Calculated properties

PBE run on potassium silver vanadium oxide (KAg11V4O16) (Pbca) finished: theoretical electronic band gap = 1.00 eV
BEEF-vdW run on europium boride (EuB6) (Pm-3m) finished: volume per atom = 10.3 A^3/atom [observed: volume = 10.51 Å³/atom (diffraction)]
HSE06+D3 run on TbPO4 (I41/amd) finished: elastic constant C33 = 390 GPa, elastic constant C44 = 77.0 GPa, elastic constant C66 = 15.4 GPa
MACE-MPA-0 (a learned potential that was trained on PBE), at its own relaxed structure and not DFT's run on hexagonal ReB2 (P63/mmc) finished: volume per atom = 9.3 A^3/atom [observed: volume = 9.08 Å³/atom (diffraction)]
vdW-DF3-opt2 run on Pb3(B3O7)(NO3) (Pnma) finished: volume per atom = 13.6 A^3/atom [observed: volume = 13.46 Å³/atom (293 K, diffraction)]
B3LYP run on rhombohedral Bi2Se3 (R-3m) (remark: it relaxed far from the starting structure) finished: theoretical electronic band gap = 1.72 eV [observed: band gap = 0.27 eV (tetradymite, 298 K)]
PBE+U run on spinel ZnCo2O4 finished: volume per atom = 9.7 A^3/atom
PBE0 run on monoclinic K3YF6 finished: enthalpy of formation = -3.48 eV/atom
HSEsol run on rock-salt EuSe (Fm-3m) finished: Eu spin moment = 6.90 Bohr magnetons [observed: ordered moment = 6.96 μB (NaCl type, for Eu, extrapolated to 0 K)]
r2SCAN+D3 run on beta-K3AlF6 finished: enthalpy of formation = -3.47 eV/atom [observed: K3AlF6 (tetragonal, I41/a): formation enthalpy = -3326.3 kJ/mol, or -3.4475 eV/atom (298 K)]
rev-vdW-DF2 run on Na2O2 (P-62m) finished: enthalpy of formation = -1.19 eV/atom [observed: formation enthalpy = -513.2 kJ/mol (hexagonal, 298 K)]
vdW-DF3-opt2 run on NbFeSb (F-43m) finished: effective isotropic shear modulus μ = 82.3 GPa, isotropic modulus of elasticity E = 213 GPa, isotropic transverse contraction ratio = 0.296, elastic constant C11 = 324 GPa, elastic constant C12 = 99.1 GPa, elastic constant C13 = 99.1 GPa